- rhombohedral germanium selenide: GGA-PBE theoretical density 5.319 g/cm3, mean NN distance 2.673 angstrom, a-axis lattice constant 3.975 angstrom, c lattice constant 10.38 angstrom, ⟨d⟩ from the Se site to its 3 NNs 2.673 angstrom [experimental value: c = 10.01 Å (powder XRD); GeSe (orthorhombic, Pnma): density = 5.529 g/cm³]
- trimanganese silicide (space group Fm-3m, cubic): GGA-PBEsol (remark: doubtful) theoretical density 7.360 g/cm3, mean NN distance 2.418 angstrom, a-axis lattice constant 5.584 angstrom, ⟨d⟩ from the Si site to its 12 NNs 2.542 angstrom [experimental value: density = 6.6 g/cm³ (cubic), a = 5.722 Å (BiF3 type, superstructure cell)]
- Fe2Pb (space group P63/mmc): GGA-PBEsol theoretical density 11.65 g/cm3, mean NN distance 2.596 angstrom, a-axis lattice constant 4.451 angstrom, c lattice constant 5.297 angstrom, ⟨d⟩ from the Pb site to its 11 NNs 2.759 angstrom
- CaSbI (space group Fmmm, orthorhombic): GGA-PBE theoretical density 4.687 g/cm3, mean NN distance 3.038 angstrom, a-axis lattice constant 7.486 angstrom, lattice constant b 9.429 angstrom, c lattice constant 11.60 angstrom, ⟨d⟩ from the I site to its 4 NNs 3.171 angstrom
- PbSnSTe (space group Cm): GGA-PBEsol theoretical density 7.162 g/cm3, mean NN distance 2.930 angstrom, a-axis lattice constant 14.85 angstrom, lattice constant b 8.617 angstrom, c lattice constant 8.590 angstrom, conventional unit-cell parameter β 125.0 deg
- Sn2Hg6Se5Te3 (space group Pm, monoclinic): rVV10 theoretical density 8.357 g/cm3, mean NN distance 2.909 angstrom, a-axis lattice constant 8.595 angstrom, lattice constant b 4.284 angstrom, c lattice constant 11.97 angstrom, conventional unit-cell parameter β 90.17 deg
- MgCd2ZnSe4 (space group P3m1): GGA-PBEsol theoretical density 4.982 g/cm3, mean NN distance 2.543 angstrom, a-axis lattice constant 4.195 angstrom, c lattice constant 13.79 angstrom, ⟨d⟩ from the Se site to its 4 NNs 2.576 angstrom
- WMoSe2Te2 (space group P-6m2, hexagonal): r2SCAN+D3(BJ) theoretical density 8.394 g/cm3, mean NN distance 2.626 angstrom, a-axis lattice constant 3.408 angstrom, c lattice constant 13.62 angstrom, ⟨d⟩ from the Mo site to its 6 NNs 2.697 angstrom